First-principles data

Formula	Space group	System	Functional	Remark	Volume [Å³ per atom]	lab value
cubic Mn$_4$C	Pm$\bar{3}$m	-	r2SCAN+rVV10	-	12	-
rhombohedral Ga$_2$TeS	R3m	-2% uniaxial strain along [1-100]	PET-MAD-S 1.6+D3(BJ) (machine-learned potential)	-	25	-
monoclinic CoCu$_2$Al$_4$	C2/m	-	PET-OMat-S (machine-learned potential)	-	14	-
orthorhombic B$_4$N$_3$P	Amm2	-	GGA-PBEsol	-	7	-
orthorhombic Ca$_2$ZnTe$_3$	Immm	-	GGA-PBEsol	-	29	-
rhombohedral In$_6$AlSb$_7$	R3m	-2% uniaxial strain along [0001]	PET-OMAD-S (machine-learned potential)	-	33	-
trigonal NiAgB$_2$F$_8$	P$\bar{3}$m1	-	r²SCAN	-	13	-
Sn5S2SeTe2	R-3m	at 8 GPa	GGA-PBEsol	-	24	-
triclinic C$_{10}$H$_6$Se$_2$	P$\bar{1}$	at 0.5 GPa	HSE06+D3	-	12	C10H6Se2 (P-1) at ambient pressure: volume = 12.25 Å³/atom (298 K, diffraction)
monoclinic TiS$_2$Br$_2$	C2/m	-	PET-OMAD-S+D3(BJ) (machine-learned potential)	-	21	-
Ca3CdNb2O9	P-3m1	-	GGA-PBEsol	-	14	-
trigonal SnSeO	P3$_1$	-	GGA-PBEsol	-	24	-
orthorhombic ZnHg$_3$STe$_3$	Pmm2	-	PET-OMAD-S (machine-learned potential)	-	30	-
tetragonal Ca$_3$AsClBr$_2$	P4/mmm	-	LDA	-	27	-
trigonal Nb$_{10}$Pb$_7$	P$\bar{3}$1m	-	HSE	-	21	-
triclinic TlSb$_2$Se	P$\bar{1}$	-	GGA-PBEsol	-	31	-
InGaTe2	I222	at 2 GPa	r²SCAN	-	29	-
hexagonal CaInSi	P6$_3$/mmc	at 2 GPa	r²SCAN	-	22	-
hexagonal YScCTe	P6$_3$mc	-	HSE	-	20	-
Zn2Gd	Fd-3m	-	GGA-PBEsol	not the ground state	19	-
spinel cadmium gallate	Fd$\bar{3}$m	at 4 GPa	HSE	-	11	-
tetragonal ScCuNiGe$_2$	I$\bar{4}$m2	-	MACE-MPA-0 (machine-learned potential)	-	16	-
tetragonal La$_2$Rh$_4$FeBi$_3$	P$\bar{4}$m2	-	AM05	not the ground state	21	-
monoclinic Ag$_3$P$_{11}$	Cm	at 1.5 GPa	HSE	-	20	Ag3P11 (Cm) at ambient pressure: volume = 20.31 Å³/atom (diffraction)